Calculated properties

CdZnTe2 (P3m1) was studied in Stillinger-Weber (force field), where its volume equals 31.0 Å³ per atom.

Within DFT (PBE), trigonal NiPt (No. 164) (remark: doubtful: it includes the strain energy of another functional's geometry) is found to have a formation energy of 0.06 eV per atom. Experimentally, NiPt (P4/mmm) has a formation enthalpy of -19 kJ/mol (298 K, calorimetry).

Within DFT (r2SCAN), orthorhombic Zr₂MoN₃ (No. 71) (pressure: 12 GPa) is found to have a calculated band gap of 0.00 eV.

tetragonal HgCl (No. 139) ((100) in-plane biaxial strain of +2%) was studied in r2SCAN+D3(BJ), where its volume equals 27.3 Å³ per atom. Experimentally, unstrained HgCl (I4/mmm) has a volume of 27.35 Å³/atom (diffraction).